Computed values

[LDA] trigonal Zn6S2Se3Te (P3m1, no. 156): lowest q = 0 optical phonon frequency ν_opt (minus sign if imaginary) = 31.21 1/cm
[optB88-vdW] B2 ScAl (Pm-3m): DOS near E_F (about ±0.2 eV) = 0.423 states/eV per atom, mean Fermi speed = 4.383 10⁵ m/s
[PBEsol] trigonal Cd3Se2Te (P3m1, no. 156), P3m1 order with 17% unlike pairs: mean atomic volume = 30.2 A^3/atom
[PBE+U] W2Fe4O9 (P-3c1): magnetic moment = 0.93 μB per atom
[r2SCAN] rutile TiO2 (P42/mnm), -0.5% biaxial strain in the (001) plane: strain along the (001) plane normal = 0.328 %
[r2SCAN] monoclinic La2Lu2N3F3 (Pm, no. 6), -1% biaxial strain in the (001) plane: computed energy gap = 1.58 eV
[PBEsol] tetragonal La2BiNiO6 (P4/mmm, no. 123): mean atomic volume = 13.7 A^3/atom
[PBE+D3(BJ)] monoclinic HfPtS4 (P2/m, no. 10), -0.75% biaxial strain in the (100) plane: strain energy per atom = 1.143 meV per atom, mean in-plane stress σ_∥ (positive = tensile) = -1.125 GPa
[SevenNet-0 (machine-learned potential)] hexagonal NaCuHg (P-6m2, no. 187): formation energy = 0.06 eV/atom
[TPSS] monoclinic PdCrO2 (C2/m, no. 12): computed energy gap = 0.00 eV; vs expt.: PdCrO2 (R-3m): band gap = 0 eV (a metal, no gap)
[PBE] tetragonal Pb3Hf2TiO9 (P4/mmm, no. 123): unit-cell parameter a = 4.109 Å, c-axis length = 12.22 Å, ρ_calc = 9.420 g/cm^3, nearest-neighbor distance averaged over all atoms = 2.186 Å, minimum first-shell distance around O = 1.923 Å, distance from oxygen to the furthest atom in its first coordination sphere = 2.109 Å
[r2SCAN] Pb2HfTiO6 (I4mm), at 5 GPa: unit-cell parameter a = 5.634 Å, c-axis length = 8.134 Å, ρ_calc = 9.477 g/cm^3, nearest-neighbor distance averaged over all atoms = 2.051 Å, minimum first-shell distance around O = 1.838 Å, distance from oxygen to the furthest atom in its first coordination sphere = 2.108 Å
[r2SCAN] orthorhombic Au2Ga2SeTe3 (Pmm2, no. 25), at 4.5 GPa: mean atomic volume = 22.1 A^3/atom
[PBE0@PBE] tetragonal Li2BaTa2O7 (I4/mmm, no. 139), +1.5% uniaxial strain along [110]: computed energy gap = 4.67 eV
[PBE] cubic TiSiO4 (F-43m, no. 216), +1.5% biaxial strain in the (001) plane: ρ_calc = 1.837 g/cm^3, nearest-neighbor distance averaged over all atoms = 1.666 Å, minimum first-shell distance around Ti = 1.815 Å, distance from titanium to the furthest atom in its first coordination sphere = 1.815 Å, strain along the (001) plane normal = -2.259 %
[PBEsol] NbTeSe, sheet: DOS near E_F (about ±0.2 eV) = 0.927 states/eV per atom